Computed values

Mg2HgZn2Se5 (R3m); PBEsol (remark: without LO-TO splitting); highest Γ-point phonon frequency: 319 cm^-1
Ba2MnTeO6 (Fm-3m), under biaxial strain of +1.5% in the (001) plane, other dimensions fixed; PBE0 (remark: not the ground state; without LO-TO splitting); highest Γ-point phonon frequency: 699 cm^-1
Si5C (P3m1), (0001) in-plane biaxial strain of -0.8%; HSE06 (remark: without LO-TO splitting); highest Γ-point phonon frequency: 758 cm^-1
HfFeGa5 (P4/mmm), -2.4% strain applied along the [100] axis; PET-OMAD-S (machine-learned potential) (remark: without LO-TO splitting); highest Γ-point phonon frequency: 318 cm^-1
WMoPt2 (Pmmm); r²SCAN (remark: without LO-TO splitting); highest Γ-point phonon frequency: 201 cm^-1
Zr6Nb (R-3); PBEsol (remark: without LO-TO splitting); highest Γ-point phonon frequency: 169 cm^-1
SbSBr (C2/m), at a pressure of 2 GPa; MACE-MPA-0+D3(BJ) (machine-learned potential) (remark: without LO-TO splitting); highest Γ-point phonon frequency: 320 cm^-1
8H-ZnS (P6_3mc), (10-10) in-plane biaxial strain of -2.4%; HISS (remark: without LO-TO splitting); highest Γ-point phonon frequency: 367 cm^-1 [measured: unstrained ZnS (F-43m): highest zone-centre phonon = 277.5 cm⁻¹ (16 K, Raman scattering)]
KTlH2F4 (I422); PET-MAD-S 1.6 (machine-learned potential) (remark: without LO-TO splitting); highest Γ-point phonon frequency: 1471 cm^-1
MoIr2Al (P4/mmm); LDA (remark: without LO-TO splitting); highest Γ-point phonon frequency: 389 cm^-1
Sr4ZrPb3O12 (P-1), (010) in-plane biaxial strain of +1.6%; PBEsol (remark: without LO-TO splitting); highest Γ-point phonon frequency: 664 cm^-1
RbKNaP (P6_3mc); HSE06 (remark: without LO-TO splitting); highest Γ-point phonon frequency: 181 cm^-1
Mg8SeSTe6 (Pm), -1% strain applied along the [010] axis; PBEsol (remark: without LO-TO splitting); highest Γ-point phonon frequency: 316 cm^-1
CaMg5As4 (P-3m1), (10-10) in-plane biaxial strain of -4.5%; HSE06 (remark: without LO-TO splitting); highest Γ-point phonon frequency: 310 cm^-1
RbCdAsBr3Cl3 (P1); HSE06 (remark: without LO-TO splitting); highest Γ-point phonon frequency: 237 cm^-1
MnTiF6 (Fm-3m), -1% uniaxial strain along [111]; PBEsol (remark: without LO-TO splitting); highest Γ-point phonon frequency: 617 cm^-1
In4PBiSb2 (R3m); PET-OMAD-S (machine-learned potential) (remark: without LO-TO splitting); highest Γ-point phonon frequency: 293 cm^-1
TaRu5Si4 (P4/mmm), (110) in-plane biaxial strain of -1.5%; r²SCAN (remark: without LO-TO splitting); highest Γ-point phonon frequency: 475 cm^-1
ZnN (F-43m), with the lattice vectors of CoN; BEEF-vdW (remark: without LO-TO splitting); highest Γ-point phonon frequency: 594 cm^-1
AlB2 (P6/mmm); rVV10 (remark: without LO-TO splitting); highest Γ-point phonon frequency: 972 cm^-1 [measured: highest zone-centre phonon = 980 cm⁻¹ (hexagonal AlB2-type, Raman scattering)]
InGa2BP4 (Pm); r²SCAN (remark: without LO-TO splitting); highest Γ-point phonon frequency: 625 cm^-1
GeSe (P3m1), with the lattice vectors of GeS; rVV10 (remark: without LO-TO splitting); highest Γ-point phonon frequency: 247 cm^-1 [measured: unstrained GeSe (gamma, hexagonal layered, P63mc): highest zone-centre phonon = 269 cm⁻¹ (Raman spectroscopy)]
MgZn3O4 (P-4m2); PBEsol (remark: without LO-TO splitting); highest Γ-point phonon frequency: 593 cm^-1
Bi2LuO4F (C2/m); r²SCAN (remark: without LO-TO splitting); highest Γ-point phonon frequency: 537 cm^-1